DFT results

We ran TASK on Ag2GeTeS2 (Cmc2_1, no. 36) and found that its theoretical electronic band gap is 1.32 eV.
We ran an optimally tuned hybrid (PBE-based, with a spin-orbit correction) on Cd(SH)Br (P6_3mc, no. 186) and found that its theoretical E_g^dir − E_g (optimally tuned hybrid) is 0.03 eV.
When orthorhombic GeSe is calculated with evGW0, the theoretical electronic band gap is 1.57 eV. In the lab, it shows a band gap of 1.08 eV (powder, optical reflectance).
When Fe3Co4Ga (P4/mmm) is calculated with r²SCAN, the shear modulus is 114 GPa and the E is 290 GPa.
We ran Meep, on r2SCAN+rVV10 on Nd2SiP (Cmcm, no. 63) and found that its polarization extinction ratio (PER) of the wire grid at 193 nm is 21.2 dB and its wire-grid polarizer transmittance at 193 nm is 30 %.
We ran r2SCANh, of the electrons alone, at long wavelengths on Ba2CdTeO6 (R-3, no. 148) and found that its birefringence is 0.002 and its refr. index is 1.974.
When Ag2CdGeTe3Se (Cm, no. 8) is calculated with Meep, on r2SCAN+rVV10 with the gap of HSE06, the polarization extinction ratio (PER) of the wire grid at 248 nm is 37.1 dB and the wire-grid polarizer transmittance at 248 nm is 43 %.
We ran r2SCAN+rVV10 on LiSr2ReO6 (I4/m) and found that its net spin moment is 0.00 μB/atom.
When Ba3BiBO3 (P63/mmc) is calculated with HSE06, the theoretical lowest direct bandgap is 2.35 eV.
We ran r²SCAN on Cd3BeS4 (Pmn21) (temperature: 300) and found that its lattice thermal conductivity along the most conductive direction at 300 K (BTE, r2SCAN) is 6.22 W/(m·K), its Tr(κ_L)/3 of the isotopically pure material at 300 K (BTE, r2SCAN functional) is 5.89 W/(m·K), its four-phonon scattering fraction for heat-carrying modes at 300 K from the Boltzmann transport equation with r2SCAN is 13.0 %, its thermal-conductivity-weighted median phonon mean free path at 300 K from r2SCAN BTE calculations is 166.7 nm, its lattice thermal conductivity along the a axis at 300 K from the Boltzmann transport equation with r2SCAN is 5.96 W/(m·K) and its lattice thermal conductivity along the b axis at 300 K (BTE, r2SCAN) is 5.00 W/(m·K).
We ran Boltzmann equation in the hybrid HSE06 on LiNiVO4 (P4_122, no. 91) (temperature: 300) (remark: without scattering by spins) and found that its orientation-averaged phonon thermal conductivity at 300 K calculated with the HSE06 hybrid functional is 4.5 W/(m·K), its lattice contribution to the thermal conductivity at 300 K, minimized over direction (Boltzmann equation, HSE06 hybrid functional) is 4.49 W/(m·K) and its highest-to-lowest directional ratio of lattice thermal conductivity κ_l at 300 K obtained by solving the BTE with HSE06 is 1.01.
When NiAs-type NiBi (P6_3/mmc, no. 194) is calculated with r²SCAN, the cell volume per atom is 19.2 Å³ per atom.
We ran r2SCAN+U on NiTiWO6 (P4_2nm, no. 102) and found that its cell volume per atom is 10.7 Å³ per atom.
We ran PBEsol, with the gap widened to HSE06's on 1T-GeI2 and found that its high-frequency dielectric constant with the band gap corrected to the HSE06 value is 7.5 and its ε_static (E_g widened to the HSE06 value) is 28.3.
When NbCo2B (P2_1/c, no. 14) is calculated with r2SCAN, from the optical spectrum, the intraband plasma energy ħω_p is 1.27 eV.
We ran r²SCAN on CaMg8Cu4 (I4/mmm, no. 139) and found that its mass density is 3.33 g/cm3, its energy above the convex hull of competing phases is 44 meV per atom, its E_coh per atom is 2.48 eV/atom and its density of states at the Fermi energy is 0.41 per eV per atom.